r2SCAN meta-GGA gives hexagonal V3Ba5O12Cl (No. 176) a Ba-projected mean phonon frequency of 98 cm-1, a V-projected mean phonon frequency of 423 cm-1, an O-projected mean phonon frequency of 401 cm-1 and a Cl-projected mean phonon frequency of 141 cm-1.
r2SCAN meta-GGA predicts that orthorhombic PtTiSi (No. 62) has a Ti-projected mean phonon frequency of 222 cm-1, a Pt-projected mean phonon frequency of 123 cm-1 and a Si-projected mean phonon frequency of 350 cm-1.
r2SCAN+U gives Ba5Sm8Mn4O21 (I4/m) a Ba-projected mean phonon frequency of 92 cm-1, a Sm-projected mean phonon frequency of 150 cm-1, a Mn-projected mean phonon frequency of 221 cm-1 and an O-projected mean phonon frequency of 349 cm-1.
r2SCAN meta-GGA gives Co5MnSe8 (F-43m) a Co-projected mean phonon frequency of 226 cm-1, a Mn-projected mean phonon frequency of 190 cm-1 and a Se-projected mean phonon frequency of 175 cm-1.
r2SCAN meta-GGA predicts that cubic W7Ti (No. 229) has a Ti-projected mean phonon frequency of 289 cm-1 and a W-projected mean phonon frequency of 161 cm-1.
r2SCAN+rVV10 gives orthorhombic Nb2Cs5S4Cl9 (No. 71) a Cs-projected mean phonon frequency of 59 cm-1, a Nb-projected mean phonon frequency of 222 cm-1, a S-projected mean phonon frequency of 283 cm-1 and a Cl-projected mean phonon frequency of 158 cm-1.
r2SCAN+rVV10 gives BaFe2Se3 (Pm) a Ba-projected mean phonon frequency of 63 cm-1, a Fe-projected mean phonon frequency of 197 cm-1 and a Se-projected mean phonon frequency of 136 cm-1.
r2SCAN meta-GGA gives orthorhombic Nb2LiO5 (No. 63) a first moment of the normalized phonon density of states of 363 cm-1, a Debye temperature ΘD based on the mean phonon frequency ⟨ω⟩ of 697 K, a largest frequency gap in the phonon band structure of 51 cm-1, a zero-point energy of 67.6 meV per atom and a cv at 298 K of 0.557 J g⁻¹ K⁻¹.
r2SCAN meta-GGA gives cubic RhTl2NaF6 (No. 225) a Na-projected mean phonon frequency of 214 cm-1, a Tl-projected mean phonon frequency of 46 cm-1, a Rh-projected mean phonon frequency of 252 cm-1 and a F-projected mean phonon frequency of 264 cm-1.
In the lab, MoSi2 (I4/mmm) shows a Debye temperature of 759 K (single crystal, from elastic constants, from pulse-echo elastic constants at room temperature). r2SCAN meta-GGA predicts that β-MoSi2 has a first moment of the normalized phonon density of states of 293 cm-1, a Debye temperature ΘD based on the mean phonon frequency ⟨ω⟩ of 561 K, a largest frequency gap in the phonon band structure of 0 cm-1, a zero-point energy of 54.4 meV per atom and a cv at 298 K of 0.414 J g⁻¹ K⁻¹.
r2SCAN meta-GGA predicts that half-Heusler IrHfSb (No. 216) has a Hf-projected mean phonon frequency of 139 cm-1, an Ir-projected mean phonon frequency of 134 cm-1 and a Sb-projected mean phonon frequency of 160 cm-1.
r2SCAN+rVV10 predicts that Mg2Ga2S5 (P-3m1) has a Mg-projected mean phonon frequency of 243 cm-1, a Ga-projected mean phonon frequency of 181 cm-1 and a S-projected mean phonon frequency of 253 cm-1.
r2SCAN+rVV10 gives triclinic C8H10N4NiO6S2 (No. 2) a Ni-projected mean phonon frequency of 180 cm-1, a C-projected mean phonon frequency of 915 cm-1, an O-projected mean phonon frequency of 473 cm-1, a N-projected mean phonon frequency of 771 cm-1, a H-projected mean phonon frequency of 1691 cm-1 and a S-projected mean phonon frequency of 269 cm-1.
r2SCAN meta-GGA gives triclinic ZrNa2Ge2O7 (No. 2) a Na-projected mean phonon frequency of 170 cm-1, a Zr-projected mean phonon frequency of 230 cm-1, a Ge-projected mean phonon frequency of 304 cm-1 and an O-projected mean phonon frequency of 446 cm-1.
r2SCAN meta-GGA gives Sr2GdSbO6 (P21/c) a Sr-projected mean phonon frequency of 129 cm-1, a Gd-projected mean phonon frequency of 150 cm-1, a Sb-projected mean phonon frequency of 247 cm-1 and an O-projected mean phonon frequency of 395 cm-1.
r2SCAN meta-GGA predicts that calcite-type AlBO3 has an Al-projected mean phonon frequency of 406 cm-1, a B-projected mean phonon frequency of 921 cm-1 and an O-projected mean phonon frequency of 584 cm-1.
r2SCAN meta-GGA predicts that cubic La4Ge3 (No. 220) has a La-projected mean phonon frequency of 92 cm-1 and a Ge-projected mean phonon frequency of 125 cm-1.
r2SCAN+U+rVV10 gives CdCl2-type CoCl2 (No. 166) a Co-projected mean phonon frequency of 160 cm-1 and a Cl-projected mean phonon frequency of 195 cm-1.
r2SCAN meta-GGA gives orthorhombic KMgN2H3 (No. 62) a K-projected mean phonon frequency of 112 cm-1, a Mg-projected mean phonon frequency of 332 cm-1, a N-projected mean phonon frequency of 434 cm-1 and a H-projected mean phonon frequency of 1525 cm-1.
r2SCAN meta-GGA gives monoclinic Al8Mo3 (No. 12) a Mo-projected mean phonon frequency of 206 cm-1 and an Al-projected mean phonon frequency of 299 cm-1.
r2SCAN+rVV10 gives Al(OH)2I·2H2O (C2/c) an Al-projected mean phonon frequency of 428 cm-1, an O-projected mean phonon frequency of 465 cm-1, a H-projected mean phonon frequency of 1616 cm-1 and an I-projected mean phonon frequency of 60 cm-1.
r2SCAN meta-GGA gives Ta4Co2N (Fd-3m) a Ta-projected mean phonon frequency of 144 cm-1, a Co-projected mean phonon frequency of 195 cm-1 and a N-projected mean phonon frequency of 554 cm-1.
r2SCAN meta-GGA predicts that ScWN3 (P21/m) has a Sc-projected mean phonon frequency of 253 cm-1, a W-projected mean phonon frequency of 195 cm-1 and a N-projected mean phonon frequency of 541 cm-1.
r2SCAN+rVV10 predicts that monoclinic CH8BeF4LiNO (No. 14) has a Li-projected mean phonon frequency of 458 cm-1, a Be-projected mean phonon frequency of 722 cm-1, a C-projected mean phonon frequency of 702 cm-1, an O-projected mean phonon frequency of 343 cm-1, a N-projected mean phonon frequency of 703 cm-1 and a H-projected mean phonon frequency of 1729 cm-1.